Relaxed structures from a DFT study of Br on Si's site in Si (Fd-3m)

They can include metastable forms, forms that only their symmetry keeps from distorting, and reference structures, such as a clean host or a free molecule. Many lattices were held, and may come from another functional.

A supercell with the defect (1 Br and 63 Si atoms, charge +2, net moment 1 μB), relaxed in r2SCAN:
64
Lattice="0 0 10.8796 0 -10.8796 0 10.8796 0 0" pbc="T T T"
Si 8.807 -7.447 0.646
Si 3.433 -2.073 0.646
Br 0.681 -10.199 0.68
Si 6.12 -10.2 0.68
Si 3.433 -7.447 0.714
Si 0.68 -4.76 0.68
Si 6.12 -4.76 0.68
Si 8.807 -2.074 0.714
Si 4.778 -8.84 2.04
Si 2.04 -6.102 2.04
Si 10.2 -3.418 2.04
Si 7.462 -0.68 2.04
Si 7.469 -6.109 2.051
Si 4.771 -3.411 2.052
Si 9.999 -8.639 2.241
Si 2.241 -0.881 2.241
Si 3.433 -10.166 3.433
Si 8.807 -10.234 3.433
Si 6.119 -7.475 3.404
Si 0.714 -7.447 3.433
Si 3.405 -4.761 3.404
Si 8.835 -4.759 3.404
Si 0.646 -2.073 3.433
Si 6.121 -2.045 3.404
Si 2.04 -8.84 4.778
Si 7.469 -8.828 4.771
Si 4.762 -6.118 4.762
Si 10.188 -6.109 4.771
Si 2.052 -3.411 4.771
Si 7.478 -3.402 4.762
Si 4.771 -0.692 4.771
Si 10.2 -0.68 4.778
Si 0.68 -10.2 6.12
Si 6.12 -10.2 6.12
Si 3.405 -7.475 6.119
Si 8.835 -7.476 6.12
Si 0.68 -4.76 6.12
Si 6.12 -4.76 6.12
Si 3.405 -2.045 6.12
Si 8.835 -2.045 6.119
Si 4.771 -8.828 7.469
Si 10.2 -8.84 7.462
Si 2.052 -6.109 7.469
Si 7.478 -6.118 7.478
Si 4.762 -3.402 7.478
Si 10.188 -3.411 7.468
Si 2.04 -0.68 7.462
Si 7.469 -0.692 7.468
Si 3.433 -10.234 8.807
Si 8.807 -10.166 8.806
Si 6.121 -7.476 8.835
Si 0.646 -7.447 8.807
Si 3.405 -4.759 8.835
Si 8.835 -4.761 8.835
Si 0.714 -2.074 8.806
Si 6.119 -2.045 8.835
Si 2.241 -8.639 9.999
Si 9.998 -0.882 9.998
Si 7.462 -8.84 10.2
Si 4.771 -6.109 10.188
Si 10.2 -6.102 10.2
Si 2.04 -3.418 10.2
Si 7.469 -3.411 10.188
Si 4.778 -0.68 10.2

A supercell with the defect (1 Br and 215 Si atoms, charge +2, net moment 1 μB), relaxed in r2SCAN:
216
Lattice="0 0 16.3194 0 -16.3194 0 16.3194 0 0" pbc="T T T"
Si 14.244 -12.884 0.646
Si 3.435 -2.075 0.646
Br 0.637 -15.596 0.724
Si 6.139 -15.64 0.68
Si 11.54 -15.64 0.68
Si 3.442 -12.877 0.713
Si 8.84 -12.916 0.68
Si 0.681 -10.18 0.68
Si 6.134 -10.187 0.685
Si 11.551 -10.19 0.674
Si 3.405 -7.48 0.68
Si 8.841 -7.481 0.68
Si 14.276 -7.48 0.68
Si 0.68 -4.779 0.68
Si 6.131 -4.771 0.674
Si 11.547 -4.774 0.684
Si 14.237 -2.082 0.712
Si 8.84 -2.045 0.68
Si 4.785 -14.28 2.039
Si 10.191 -14.276 2.044
Si 7.484 -11.556 2.041
Si 2.04 -11.532 2.039
Si 4.764 -8.836 2.041
Si 10.196 -8.836 2.044
Si 15.636 -8.831 2.044
Si 2.043 -6.128 2.043
Si 7.484 -6.124 2.045
Si 12.916 -6.124 2.041
Si 10.196 -3.404 2.041
Si 15.641 -3.425 2.039
Si 7.488 -0.683 2.043
Si 12.893 -0.679 2.038
Si 12.901 -11.54 2.053
Si 4.779 -3.419 2.053
Si 15.454 -14.094 2.226
Si 2.257 -0.897 2.267
Si 14.244 -15.674 3.436
Si 3.442 -15.607 3.443
Si 8.84 -15.64 3.404
Si 0.715 -12.883 3.436
Si 6.129 -12.913 3.407
Si 11.551 -12.918 3.402
Si 3.408 -10.191 3.407
Si 8.84 -10.198 3.402
Si 14.278 -10.191 3.402
Si 0.681 -7.48 3.404
Si 6.123 -7.481 3.402
Si 11.558 -7.48 3.402
Si 3.402 -4.769 3.401
Si 8.841 -4.763 3.402
Si 14.273 -4.769 3.407
Si 0.648 -2.082 3.442
Si 6.129 -2.042 3.401
Si 11.552 -2.048 3.407
Si 2.04 -14.281 4.788
Si 7.484 -14.278 4.764
Si 12.901 -14.267 4.779
Si 4.763 -11.557 4.762
Si 10.196 -11.555 4.765
Si 15.627 -11.54 4.78
Si 2.041 -8.836 4.763
Si 7.481 -8.839 4.763
Si 12.915 -8.836 4.765
Si 4.764 -6.123 4.764
Si 10.199 -6.121 4.763
Si 15.639 -6.124 4.764
Si 2.053 -3.424 4.783
Si 7.483 -3.404 4.764
Si 12.918 -3.402 4.762
Si 4.784 -0.692 4.783
Si 10.196 -0.681 4.763
Si 15.642 -0.679 4.787
Si 0.681 -15.64 6.14
Si 6.134 -15.635 6.133
Si 11.551 -15.645 6.129
Si 3.408 -12.912 6.129
Si 8.84 -12.917 6.122
Si 14.278 -12.918 6.129
Si 0.686 -10.19 6.13
Si 6.123 -10.198 6.122
Si 11.558 -10.198 6.121
Si 3.403 -7.481 6.122
Si 8.84 -7.48 6.121
Si 14.278 -7.48 6.122
Si 0.676 -4.774 6.133
Si 6.122 -4.762 6.121
Si 11.558 -4.763 6.121
Si 3.402 -2.042 6.128
Si 8.841 -2.043 6.122
Si 14.273 -2.048 6.128
Si 4.764 -14.279 7.484
Si 10.196 -14.275 7.484
Si 15.636 -14.276 7.489
Si 2.041 -11.556 7.484
Si 7.481 -11.557 7.481
Si 12.915 -11.555 7.484
Si 4.763 -8.839 7.481
Si 10.199 -8.838 7.481
Si 15.635 -8.836 7.484
Si 2.044 -6.125 7.485
Si 7.481 -6.12 7.481
Si 12.917 -6.121 7.481
Si 4.764 -3.403 7.483
Si 10.199 -3.402 7.481
Si 15.639 -3.404 7.484
Si 2.044 -0.684 7.488
Si 7.485 -0.684 7.485
Si 12.917 -0.681 7.484
Si 3.405 -15.64 8.84
Si 8.841 -15.64 8.839
Si 14.276 -15.64 8.84
Si 0.681 -12.916 8.84
Si 6.123 -12.917 8.839
Si 11.558 -12.917 8.84
Si 3.403 -10.197 8.839
Si 8.84 -10.199 8.84
Si 14.278 -10.198 8.84
Si 0.681 -7.481 8.839
Si 6.122 -7.48 8.839
Si 11.559 -7.48 8.84
Si 3.403 -4.763 8.84
Si 8.841 -4.762 8.839
Si 14.278 -4.763 8.839
Si 0.681 -2.045 8.839
Si 6.123 -2.043 8.84
Si 11.558 -2.043 8.839
Si 2.043 -14.276 10.192
Si 7.484 -14.275 10.196
Si 12.916 -14.278 10.196
Si 4.764 -11.556 10.197
Si 10.199 -11.557 10.199
Si 15.639 -11.556 10.196
Si 2.044 -8.834 10.195
Si 7.481 -8.839 10.199
Si 12.917 -8.839 10.199
Si 4.763 -6.121 10.199
Si 10.199 -6.121 10.199
Si 15.635 -6.124 10.196
Si 2.041 -3.403 10.196
Si 7.481 -3.402 10.199
Si 12.916 -3.404 10.196
Si 4.763 -0.681 10.196
Si 10.195 -0.684 10.195
Si 15.637 -0.683 10.192
Si 0.68 -15.64 11.541
Si 6.131 -15.646 11.549
Si 11.547 -15.635 11.546
Si 0.676 -10.187 11.546
Si 0.686 -4.771 11.549
Si 3.402 -12.919 11.551
Si 8.841 -12.918 11.557
Si 14.273 -12.913 11.551
Si 6.122 -10.199 11.558
Si 11.558 -10.198 11.557
Si 3.403 -7.48 11.556
Si 8.841 -7.481 11.558
Si 14.278 -7.481 11.557
Si 6.123 -4.763 11.557
Si 11.559 -4.762 11.558
Si 3.408 -2.048 11.551
Si 8.84 -2.043 11.556
Si 14.279 -2.042 11.55
Si 4.779 -14.267 12.901
Si 10.196 -14.279 12.916
Si 15.641 -14.281 12.895
Si 7.483 -11.556 12.916
Si 12.918 -11.558 12.917
Si 2.053 -11.537 12.896
Si 4.764 -8.837 12.916
Si 10.199 -8.839 12.917
Si 15.639 -8.836 12.916
Si 2.041 -6.124 12.916
Si 7.481 -6.121 12.917
Si 12.916 -6.123 12.916
Si 4.763 -3.403 12.917
Si 10.197 -3.404 12.916
Si 15.627 -3.419 12.901
Si 2.039 -0.679 12.894
Si 7.484 -0.681 12.916
Si 12.897 -0.693 12.896
Si 3.435 -15.674 14.245
Si 14.237 -15.607 14.238
Si 0.648 -12.877 14.238
Si 0.714 -2.075 14.245
Si 8.84 -15.64 14.275
Si 6.129 -12.919 14.278
Si 11.551 -12.913 14.272
Si 3.402 -10.192 14.278
Si 8.841 -10.197 14.277
Si 14.273 -10.192 14.272
Si 0.681 -7.48 14.275
Si 6.123 -7.48 14.277
Si 11.557 -7.481 14.277
Si 3.408 -4.769 14.272
Si 8.84 -4.763 14.276
Si 14.279 -4.769 14.278
Si 6.129 -2.048 14.272
Si 11.552 -2.042 14.278
Si 2.257 -14.053 15.423
Si 15.413 -0.897 15.422
Si 7.488 -14.276 15.637
Si 12.892 -14.281 15.64
Si 10.196 -11.556 15.639
Si 4.784 -11.537 15.627
Si 15.642 -11.532 15.641
Si 2.044 -8.832 15.636
Si 7.485 -8.834 15.636
Si 12.916 -8.836 15.639
Si 4.764 -6.124 15.639
Si 10.195 -6.125 15.636
Si 15.637 -6.128 15.637
Si 2.039 -3.426 15.641
Si 7.484 -3.403 15.639
Si 12.897 -3.424 15.627
Si 4.786 -0.679 15.641
Si 10.192 -0.684 15.636

A supercell with the defect (1 Br and 63 Si atoms, charge +2, net moment 1 μB), relaxed in HSE06 with r2SCAN's correction to the forces for the k-mesh:
64
Lattice="0 0 10.8634 0 -10.8634 0 10.8634 0 0" pbc="T T T"
Si 8.796 -7.437 0.642
Si 3.431 -2.072 0.644
Br 0.691 -10.195 0.67
Si 6.113 -10.186 0.679
Si 3.43 -7.437 0.715
Si 0.681 -4.754 0.679
Si 6.113 -4.755 0.679
Si 8.795 -2.072 0.715
Si 4.772 -8.826 2.039
Si 2.038 -6.091 2.039
Si 7.459 -6.1 2.05
Si 4.764 -3.405 2.05
Si 10.184 -3.413 2.039
Si 7.45 -0.679 2.038
Si 9.984 -8.625 2.24
Si 2.233 -0.874 2.234
Si 8.796 -10.223 3.428
Si 3.43 -10.149 3.428
Si 6.113 -7.465 3.399
Si 0.719 -7.437 3.428
Si 3.402 -4.754 3.399
Si 8.824 -4.754 3.399
Si 0.645 -2.071 3.428
Si 6.113 -2.043 3.399
Si 2.038 -8.826 4.774
Si 7.459 -8.815 4.765
Si 4.755 -6.108 4.757
Si 10.173 -6.1 4.765
Si 2.048 -3.404 4.764
Si 7.467 -3.396 4.756
Si 4.763 -0.69 4.765
Si 10.185 -0.679 4.774
Si 0.681 -10.186 6.11
Si 6.113 -10.186 6.11
Si 3.402 -7.465 6.111
Si 8.824 -7.465 6.11
Si 0.681 -4.755 6.11
Si 6.113 -4.754 6.11
Si 3.401 -2.043 6.11
Si 8.824 -2.044 6.11
Si 4.764 -8.815 7.46
Si 10.185 -8.826 7.451
Si 2.048 -6.1 7.46
Si 7.467 -6.108 7.468
Si 4.755 -3.396 7.468
Si 10.174 -3.405 7.459
Si 2.037 -0.678 7.452
Si 7.459 -0.69 7.46
Si 3.431 -10.221 8.792
Si 8.795 -10.15 8.793
Si 6.113 -7.465 8.821
Si 0.645 -7.437 8.793
Si 3.402 -4.754 8.822
Si 8.824 -4.754 8.821
Si 0.716 -2.072 8.792
Si 6.113 -2.043 8.822
Si 2.233 -8.63 9.991
Si 9.988 -0.875 9.99
Si 7.45 -8.826 10.186
Si 4.763 -6.1 10.175
Si 10.185 -6.091 10.186
Si 2.037 -3.412 10.186
Si 7.459 -3.404 10.175
Si 4.771 -0.678 10.186

A supercell with the defect (1 Br and 63 Si atoms, charge +2, net moment 1 μB), relaxed in PBEsol with r2SCAN's correction to the forces for the k-mesh:
64
Lattice="0 0 10.8716 0 -10.8716 0 10.8716 0 0" pbc="T T T"
Si 8.8 -7.44 0.642
Si 3.435 -2.075 0.638
Br 0.687 -10.198 0.674
Si 6.117 -10.193 0.679
Si 3.43 -7.445 0.717
Si 0.681 -4.757 0.68
Si 6.116 -4.757 0.678
Si 8.804 -2.071 0.717
Si 4.776 -8.832 2.041
Si 2.038 -6.095 2.04
Si 10.192 -3.416 2.041
Si 7.455 -0.679 2.04
Si 7.463 -6.103 2.053
Si 4.766 -3.406 2.052
Si 2.235 -0.875 2.228
Si 9.981 -8.621 2.252
Si 3.43 -10.156 3.428
Si 8.8 -10.231 3.433
Si 6.117 -7.47 3.403
Si 0.719 -7.44 3.433
Si 3.404 -4.758 3.401
Si 8.83 -4.758 3.402
Si 0.644 -2.07 3.428
Si 6.118 -2.044 3.401
Si 2.039 -8.832 4.778
Si 7.463 -8.82 4.77
Si 4.758 -6.113 4.76
Si 10.18 -6.103 4.77
Si 2.05 -3.406 4.765
Si 7.473 -3.398 4.76
Si 4.765 -0.691 4.765
Si 10.192 -0.679 4.778
Si 0.681 -10.193 6.116
Si 6.116 -10.195 6.116
Si 3.404 -7.471 6.115
Si 8.83 -7.47 6.115
Si 0.683 -4.757 6.116
Si 6.118 -4.758 6.114
Si 3.406 -2.046 6.112
Si 8.831 -2.044 6.114
Si 4.766 -8.82 7.467
Si 10.192 -8.832 7.456
Si 2.05 -6.108 7.467
Si 7.473 -6.113 7.475
Si 4.759 -3.4 7.473
Si 10.18 -3.406 7.467
Si 2.041 -0.681 7.453
Si 7.467 -0.691 7.467
Si 3.435 -10.235 8.798
Si 8.804 -10.156 8.802
Si 6.118 -7.471 8.829
Si 0.644 -7.445 8.803
Si 3.406 -4.761 8.827
Si 8.831 -4.758 8.828
Si 0.723 -2.075 8.797
Si 6.12 -2.046 8.827
Si 2.235 -8.645 9.998
Si 10.004 -0.876 9.997
Si 7.455 -8.832 10.194
Si 4.765 -6.108 10.182
Si 10.192 -6.095 10.194
Si 2.041 -3.42 10.192
Si 7.467 -3.406 10.182
Si 4.78 -0.681 10.192
